Computed values

At the AFQMC on the volume (with the RPA's size correction) level, tetragonal TiSrN₂ (P4/nmm) shows a B_AFQMC of 126.1 GPa, a V_AFQMC of 14.47 Å³/atom and a volume correction ΔV/V from AFQMC of -0.1 %.

According to r²SCAN, orthorhombic Rh₆Ca₂SrP₆ (Immm) has a ΔHf of -1.03 eV/atom.

At the r²SCAN+rVV10 level, La2SnS5 (Pbam) shows a ΔHf of -1.82 eV/atom.

At the G0W0 with the Wannier-Mott model (from r²SCAN) level, orthorhombic Ga₄SrSe₇ (Pmn2₁) (remark: with the binding by the Wannier-Mott model) shows a theoretical optical energy gap from BSE on top of G0W0 of 3.19 eV and a G0W0-BSE energy of the first direct exciton of 3.20 eV.

According to r²SCAN, monoclinic Ti₂CoS₄ (C2/m) has a maximum local moment m_max of 1.76 μB, a μ0M of 0.00 T, a Fermi-level spin polarization magnitude of 0.00 % and a FM stabilisation energy against the most favourable competing order of -26 meV per magnetic atom.

When Mo2Dy2O7 (Fd-3m) is measured, the band gap is 0.17 eV (single crystal, 10 K, optical conductivity). At the PBEsol+DMFT at 600 K with U = 3.4 eV, paramagnetic level, pyrochlore Mo₂Dy₂O₇ (u: 3.4, double counting: following, bands: pbesol, kelvin: 600) (remark: 4f levels left out; 4f moments left out) shows an energy gap from paramagnetic DMFT of 0.0 eV, a correlation-induced mass enhancement calculated with DMFT of 3.95, a Sommerfeld coefficient γ per formula unit from DMFT of 123.3 mJ/(mol K²), a largest PM-state long-lived site magnetic moment along one axis calculated with DMFT of 1.66 μB and a largest unscreened (instantaneous) local moment along one axis within DMFT of 2.14 μB.

At the rev-vdW-DF2 level, rhombohedral Bi₂Ge₃Se₆ (R3̄m) shows a net magnetic moment μ of 0.00 μ_B/atom.

At the r²SCAN level, hexagonal Pt₈CaBaB₂ (P6/mmm) shows a ΔHf of -0.72 eV/atom.

According to spin-polarised G0W0@HSE06, orthorhombic FeMg₂O₄ (Cmmm) has a height of the lowest empty d state above the conduction band bottom from one-shot GW on top of HSE06 of 0.00 eV.

According to r²SCAN+DMFT at 600 K with a fixed double counting, cubic CoMn₃Si (P2₁3) has a magnetic-ion character at the poorer band edge in DMFT, set to 0 if gapless or if a wide band determines the gap of 0.00 % and an average long-lived magnetic moment of the Mn atoms from DMFT of 2.30 μB.

According to r²SCAN, a (3 3 1)-oriented surface of cubic InVTi₂ (Fm3̄m) has a surface energy per unit area of 1.83 J m-2.

According to r²SCAN+DMFT at 600 K with U = 4 eV and a fixed double counting, paramagnetic, monoclinic RuY₂Ge₂ (C2/m) (u: 4.0, double counting: fixed, bands: r2scan, kelvin: 600) has an energy gap from paramagnetic DMFT of 0.0 eV, a correlation-induced mass enhancement calculated with DMFT of 1.04, a Sommerfeld coefficient γ per formula unit from DMFT of 7.3 mJ/(mol K²), a largest PM-state long-lived site magnetic moment along one axis calculated with DMFT of 0.07 μB and a largest unscreened (instantaneous) local moment along one axis within DMFT of 1.476 μB.

Experiment gives CuBi2O4 (P4/ncc) a volume of 14.90 Å³/atom (diffraction). At the r²SCAN+U+rVV10 level, kusachiite (CuBi₂O₄) shows an atomic volume of 14.8 Å³/atom.

At the r²SCAN+rVV10 level, orthorhombic In₃SbTe₂ (Immm) shows a ΔHf of -0.32 eV/atom.

According to derived from the RPA on the spins' coupling (on r²SCAN+U's orbitals), tetragonal Fe₂Zn₂OTe₃ (P4̄m2) has a ΔE_RPA = E(FM) − E(lowest antiparallel order) of 149 meV per magnetic atom.

According to r²SCAN, the (321) surface of Mn2Al3 (P4132) has a surface energy per unit area of 1.56 J m-2.

According to r²SCAN+rVV10, tetragonal BeNa₃H₅ (I4/mcm) has a ρ of 1.43 g/cc, an energy relative to competing phases of 6 meV atom⁻¹ and an atomisation energy per atom of 2.42 eV/atom.

At the r²SCAN+rVV10 level, cubic HfSr₆O₈ (Fm3̄m) shows a theoretical direct band gap of 4.07 eV.

At the HSE06 level, β-VAgO₃ (Cm) shows a theoretical direct band gap of 2.87 eV.

At the PBEsol+DMFT at 600 K with a fixed double counting, paramagnetic level, Zr3V3C (Fd-3m) shows an energy gap from paramagnetic DMFT of 0.0 eV, a correlation-induced mass enhancement calculated with DMFT of 1.22, a Sommerfeld coefficient γ per formula unit from DMFT of 22.0 mJ/(mol K²), a largest unscreened (instantaneous) local moment along one axis within DMFT of 1.98 μB and a largest PM-state long-lived site magnetic moment along one axis calculated with DMFT of 0.54 μB.

At the r²SCAN level, cubic Ti₃MgN (Pm3̄m) shows a compression modulus of 149 GPa.

According to diffusion Monte Carlo on cohesion (with LDA's fixed nodes), tetragonal MgLiCsS₂ (I4̄m2) has a cohesive energy E_coh from diffusion quantum Monte Carlo of 3.62 eV/atom.

In experiments on VFeO4 (phase I, P-1), the band gap is 2.1 eV. At the r²SCAN+U level, tetragonal VFeO₄ (I4₁md) shows a theoretical direct band gap of 1.48 eV.

According to r²SCAN+DMFT at 600 K with a fixed double counting, paramagnetic, δ′-Ti₂N (I4₁/amd) has an energy gap from paramagnetic DMFT of 0.0 eV, a correlation-induced mass enhancement calculated with DMFT of 1.16, a Sommerfeld coefficient γ per formula unit from DMFT of 3.4 mJ/(mol K²), a largest unscreened (instantaneous) local moment along one axis within DMFT of 1.54 μB and a largest PM-state long-lived site magnetic moment along one axis calculated with DMFT of 0.06 μB.